Computed values

rhombohedral KTiPBr (R3m, no. 160) by DFT (PBEsol) => lattice constant a 3.779 Å, lattice constant c 22.75 Å, density 3.502 g/cm³, mean distance to the nearest neighbour 2.708 Å
monoclinic Ni2GeSi (P21, no. 4), -2% (001) biaxial strain by DFT (PBEsol) => lattice constant a 4.494 Å, lattice constant b 4.435 Å, lattice constant c 4.755 Å, density 7.645 g/cm³, mean distance to the nearest neighbour 2.345 Å, shortest distance from Si to its first shell of neighbours 2.320 Å
monoclinic Zr4GeSb7 (Pm, no. 6), -1.6% (001) biaxial strain by DFT (r2SCAN) => lattice constant a 7.215 Å, lattice constant b 3.923 Å, lattice constant c 9.758 Å, density 7.756 g/cm³, mean distance to the nearest neighbour 2.921 Å, shortest distance from Ge to its first shell of neighbours 2.774 Å
tetragonal KNa2Mn2F7 (potassium sodium manganese fluoride) (I4/mmm, no. 139) by PBE+U => lattice constant a 4.231 Å, lattice constant c 20.39 Å
orthorhombic HfNb2TiO8 (hafnium niobium titanium oxide) (Cmm2, no. 35), +1.5% uniaxial strain parallel to [001] by DFT (PBEsol) => lattice constant a 6.694 Å, lattice constant b 6.707 Å, lattice constant c 6.217 Å, density 6.426 g/cm³, mean distance to the nearest neighbour 2.016 Å, shortest distance from Hf to its first shell of neighbours 2.068 Å
Sr2SnS4 (Ama2) by DFT (r2SCAN) => lattice constant a 10.05 Å, lattice constant b 10.43 Å, lattice constant c 7.303 Å, density 3.663 g/cm³, mean distance to the nearest neighbour 2.547 Å, shortest distance from S to its first shell of neighbours 2.394 Å [experiment: a = 9.977, b = 10.311, c = 7.243 Å (diffraction, on the paper's own axes); Sr2SnS4 (orthorhombic): density = 3.76 g/cm³ (calculated from X-ray cell)]
tetragonal Ti3SnS8 (titanium tin sulfide) (P-4m2, no. 115), at 20 GPa by DFT (PBE) => lattice constant a 4.068 Å, lattice constant c 11.84 Å, density 4.397 g/cm³, mean distance to the nearest neighbour 2.355 Å, shortest distance from S to its first shell of neighbours 2.305 Å, longest distance from S to its first shell of neighbours 2.453 Å
orthorhombic TiSi (titanium silicide) (Cmmm, no. 65), +1.5% uniaxial strain parallel to [001] by DFT (PBE) => lattice constant a 3.624 Å, lattice constant b 4.185 Å, lattice constant c 3.858 Å, density 4.310 g/cm³, mean distance to the nearest neighbour 2.647 Å, shortest distance from Si to its first shell of neighbours 2.647 Å [experiment: unstrained TiSi (Pnma): density = 4.21 g/cm³ (X-ray)]
tetragonal HgPtAs (mercury platinum arsenide) (P4/nmm, no. 129), at 1.5 GPa by DFT (PBE) => lattice constant a 3.891 Å, lattice constant c 7.595 Å, density 13.59 g/cm³, mean distance to the nearest neighbour 2.552 Å
tetragonal ZrOS (P4/nmm, no. 129) by DFT (PBEsol) => lattice constant a 3.569 Å, lattice constant c 6.329 Å, density 5.737 g/cm³, mean distance to the nearest neighbour 2.357 Å, shortest distance from O to its first shell of neighbours 2.176 Å, longest distance from O to its first shell of neighbours 2.176 Å [experiment: ZrOS (cubic, P213): density = 4.87 g/cm³]
orthorhombic V3SiO8 (I222, no. 23) by PBE+U => lattice constant a 4.598 Å, lattice constant b 4.794 Å, lattice constant c 10.29 Å
CrFeB8 (P2/m), -3% uniaxial strain along [100] by DFT (PBEsol) => lattice constant a 4.438 Å, lattice constant b 2.946 Å, lattice constant c 5.358 Å, density 4.606 g/cm³, mean distance to the nearest neighbour 1.770 Å, shortest distance from Cr to its first shell of neighbours 2.009 Å
monoclinic Gd2O3, -3.6% (001) biaxial strain by DFT (PBEsol) => lattice constant a 13.50 Å, lattice constant b 3.415 Å, lattice constant c 8.861 Å, density 8.933 g/cm³, mean distance to the nearest neighbour 2.235 Å, shortest distance from Gd to its first shell of neighbours 2.172 Å [experiment: Gd2O3 (monoclinic, C2/m): a = 14.07, b = 3.57, c = 8.75 Å (powder XRD, on the paper's own axes); unstrained Gd2O3 (monoclinic, C2/m): density = 8.298 g/cm³]
trigonal Ge3C2S2 (P3, no. 143), +3% (0001) biaxial strain by DFT (r2SCAN) => lattice constant a 10.05 Å, lattice constant c 3.306 Å, density 3.517 g/cm³, mean distance to the nearest neighbour 1.978 Å, shortest distance from S to its first shell of neighbours 2.209 Å, longest distance from S to its first shell of neighbours 2.355 Å
monoclinic Hf5Zr2C7 (hafnium zirconium carbide) (C2/m, no. 12), -2% (100) biaxial strain by DFT (PBEsol) => lattice constant a 10.97 Å, lattice constant b 3.204 Å, lattice constant c 9.613 Å, density 11.45 g/cm³, mean distance to the nearest neighbour 2.270 Å, shortest distance from Zr to its first shell of neighbours 2.285 Å
InGaScAlO6 (R3), -1.5% uniaxial strain along [0001] by DFT (PBE) => lattice constant a 5.239 Å, lattice constant c 13.71 Å, density 5.387 g/cm³, mean distance to the nearest neighbour 1.980 Å, shortest distance from In to its first shell of neighbours 2.101 Å, longest distance from In to its first shell of neighbours 2.317 Å
NbWMo2S8 (P3m1), -0.75% uniaxial strain along [1-100] by PBE+D3(BJ) => lattice constant a 3.170 Å, lattice constant c 24.03 Å, density 5.729 g/cm³, mean distance to the nearest neighbour 2.411 Å, shortest distance from Nb to its first shell of neighbours 2.436 Å, longest distance from Nb to its first shell of neighbours 2.442 Å
orthorhombic V2O5 (Pmmn, no. 59) by PBE+D3(BJ) => lattice constant a 3.551 Å, lattice constant b 11.64 Å, lattice constant c 4.356 Å, density 3.356 g/cm³, mean distance to the nearest neighbour 1.702 Å [experiment: a = 11.493, b = 3.562, c = 4.369 Å (powder X-ray diffraction, on the paper's own axes), density = 3370 kg/m³, or 3.37 g/cm³ (298 K)]
CoPd3Si4 (Pm), -1.2% biaxial strain in the (001) plane by DFT (PBEsol) => lattice constant a 5.402 Å, lattice constant b 3.301 Å, lattice constant c 6.079 Å, density 7.516 g/cm³, mean distance to the nearest neighbour 2.349 Å, shortest distance from Si to its first shell of neighbours 2.295 Å
orthorhombic TiOCl (Pmmn, no. 59), -1.5% (001) biaxial strain by r²SCAN+D3(BJ) => lattice constant a 3.197 Å, lattice constant b 3.937 Å, lattice constant c 7.554 Å, density 3.468 g/cm³, mean distance to the nearest neighbour 2.113 Å, shortest distance from Ti to its first shell of neighbours 1.972 Å [experiment: TiOCl (Pmmn): a = 3.361, b = 3.786, c = 8.045 Å (diffraction, on the paper's own axes); unstrained TiOCl (orthorhombic, Pmmn): density = 3.14 g/cm³]
trigonal AlBN2 (P3m1, no. 156), -2% (0001) biaxial strain by DFT (PBEsol) => lattice constant a 2.794 Å, lattice constant c 4.698 Å, density 3.440 g/cm³, mean distance to the nearest neighbour 1.630 Å, shortest distance from Al to its first shell of neighbours 1.784 Å, longest distance from Al to its first shell of neighbours 1.889 Å
hexagonal Au-In compound Au2In (P63/mmc, no. 194) by DFT (r2SCAN) => lattice constant a 4.787 Å, lattice constant c 5.776 Å, density 14.74 g/cm³, mean distance to the nearest neighbour 2.805 Å, shortest distance from In to its first shell of neighbours 2.764 Å, longest distance from In to its first shell of neighbours 3.118 Å
CdSn2O5 (Cmcm), -1.5% biaxial strain in the (001) plane by DFT (PBE) => lattice constant a 3.920 Å, lattice constant b 10.70 Å, lattice constant c 10.99 Å, density 6.194 g/cm³, mean distance to the nearest neighbour 2.059 Å, shortest distance from Cd to its first shell of neighbours 2.157 Å
TaTiRu2Co2 (Imm2), -4.5% biaxial strain in the (010) plane by DFT (r2SCAN) => lattice constant a 4.554 Å, lattice constant b 5.219 Å, lattice constant c 6.606 Å, density 11.61 g/cm³, mean distance to the nearest neighbour 2.440 Å, shortest distance from Ru to its first shell of neighbours 2.379 Å